BaBiN3 [Pm-3m] was studied in DFT-PBEsol, where its formation energy equals 0.78 eV per atom.
Within rVV10, borazine (BNH2) is found to have an electron effective mass of 1.71 electron masses.
TaFe4Au [F-43m] was studied in MACE-MPA-0 (machine-learned potential), where its formation energy equals -0.09 eV per atom.
CsKPdSi2 [P3m1] (lattice fixed to that of CsRbPdSi2) was studied in DFT-PBEsol, where its elastic constant C33 equals 159.9 GPa, its elastic constant C44 equals 1.28 GPa and its Poisson's ratio (Hill average) equals 0.303.
Within DFT-HSE06, HfAlN [P4/nmm] is found to have a volume of 13.4 Å³ per atom.
Within PBE0, CuGeF4 [C2/c] (lattice fixed to that of MnGeF4) is found to have a calculated band gap of 3.44 eV.
CdScBi [P4/nmm] was studied in DFT-r2SCAN, where its formation energy equals -0.43 eV per atom.
Within DFT (LDA), Ti5W [Amm2] (remark: doubtful: it includes the strain energy of another functional's geometry) is found to have a formation energy of 0.06 eV per atom.
C5H4N2O3Se2 [P-1] was studied in PET-OMAD-S+D3(BJ) (machine-learned potential), where its volume equals 11.0 Å³ per atom.
Within DFT-HSE06, CsICl6 [R-3] (-3% (0001) biaxial strain) is found to have a volume of 32.4 Å³ per atom.
Li2ZnGeS4 [I-42m] was studied in DFT-PBEsol, where its volume equals 19.4 Å³ per atom. When Li2ZnGeS4 (Pc) is measured, the volume is 19.84 Å³/atom (296 K, diffraction).
TaFeCo4 [F-43m] (lattice fixed to that of HfFeCo4) was studied in HISS, where its density of states within about 0.2 eV of the Fermi level equals 0.268 states/eV per atom, its spin polarisation near the Fermi level equals 9.33 % and its largest spin moment on one atom equals 3.390 μB.